| compound | space group | system | theory | calculated band gap [eV] | experiment |
|---|---|---|---|---|---|
| Pt2GaSb (100) | Pmn21, No. 31 | 3.8 Å thick layer | GGA-PBE | 0.00 | - |
| Al3InN4 | Cm, No. 8 | - | WC | 2.22 | - |
| TaSeTe | R3m, No. 160 | 2D slab, 1-layer | PBE+D3(BJ) | 0.00 | - |
| molybdenum(IV) telluride | - | 2D slab | GGA-PBE | 1.22 | - |
| tantalum tetratelluride (110) | P4/mcc, No. 124 | 13.8 Å thick layer | LDA | 0.00 | bulk TaTe4 (P4/mcc): band gap = 0 eV (metallic, no gap) |
| columbium carbide | - | (110)-cut slab, thickness ≈ 13 Å, W substituted for the outermost Nb | GGA-PBE | 0.00 | - |
| AuCu3-type YSn3 | Pm-3m | (111) surface, 8.1 Å film | r²SCAN | 0.00 | - |
| rock-salt caesium chloride (001) | - | 7.1 Å thick layer | HSE06 | 5.72 | bulk CsCl (CsCl type, Pm-3m): band gap = 8.3 eV (mostly low-temperature values) |
| SnGeSTe (010) | Cm, No. 8 | 8.4 Å thick layer | GGA-PBE | 0.84 | - |
| niobium(III) nitride | I41md, No. 109 | - | GGA-PBEsol | 0.24 | NbN (Fm-3m): band gap = 0 eV (a metal, no gap) |
| 4H-stannic sulfide | - | 2D slab, 2-layer slab | HSEsol | 2.19 | bulk SnS2 (4-layer polytype, P63mc): band gap = 2.22 eV (optical absorption) |
| β-cristobalite SiO2 | I-42d | (110) surface, 10.6 Å film | LDA | 3.71 | bulk SiO2 (phase not stated): band gap = 8.95 eV |
| alpha′-digallium trisulfide (010) | Cc, No. 9 | 12.8 Å thick layer | HSE06@PBE | 2.76 | bulk Ga2S3 (Cc): band gap = 3.2 eV |
| MnRuAs | P-62m, No. 189 | - | GGA-PBE | 0.00 | - |
| wurtzite ZnS | P63mc | - | GGA-PBE | 2.08 | band gap = 3.91 eV (2H, 2 K, gap at Gamma) |
| wurtzite indium mononitride (11-20) | - | 5.3 Å thick layer | HSE06 | 1.30 | bulk InN (P63mc): band gap = 0.7 eV (300 K, direct) |
| Co2NiSi6 (10-10) | P-3m1, No. 164 | 6.5 Å thick layer | GGA-PBE | 0.00 | - |
| zinc-blende AlAs | F-43m | - | HSE03 | 1.95 | band gap = 2.2 eV (298 K) |
| NiCu2 | Fm-3m, No. 225 | - | r²SCAN+rVV10 | 0.00 | - |
| Li2AgSn2 | I41/amd, No. 141 | - | PBE+D3(BJ) | 0.00 | - |
| periclase (magnesium monoxide) | - | (001) face, 8.4 Å thick layer | HSE06 | 4.95 | bulk MgO (Fm-3m): band gap = 8.0 eV (probably optical gap) |
| titanium monosilicide | - | (010)-cut slab, thickness ≈ 10 Å, Zr substituted for the outermost Ti | LDA | 0.00 | - |
| SnSiO4 | Cmmm | (010) surface, 16.3 Å film | HSE06@PBE | 3.06 | - |
| molybdenum | - | (111)-cut slab, with a thickness of about 10 Å | r²SCAN | 0.00 | - |
| W2MoGe2Si4 | Fmm2 | (100) surface, 9.2 Å film | r²SCAN | 0.00 | - |
| tetragonal germanium disulphide (110) | I-42d, No. 122 | 5.9 Å thick layer | HSE06 | 3.06 | bulk GeS2 (phase not stated): band gap = 3.4 eV |
| TaMoN2 (10-10) | P-3m1, No. 164 | 10.0 Å thick layer | vdW-DF | 0.00 | - |
| GaAlSe3 | Cc, No. 9 | - | GW (G₀W₀@PBE) | 2.60 | - |
| HfSnS4 | Imma, No. 74 | - | PBE0@PBE | 1.84 | - |
| Cd2SSe (11-20) | P3m1, No. 156 | 8.4 Å thick layer | HSE06@PBE | 2.57 | - |
| boron monophosphide (11-20) | R-3m, No. 166 | 6.4 Å thick layer | HSE06 | 1.09 | bulk BP (adamantine, F-43m): band gap = 2.0 eV (300 K) |
| tungsten(IV) sulfide | P63/mmc, No. 194 | 2D slab, 3-layer slab | optB88-vdW | 1.13 | WS2 (2H, P63/mmc): optical gap = 1.99 eV (monolayer, film, photoluminescence) |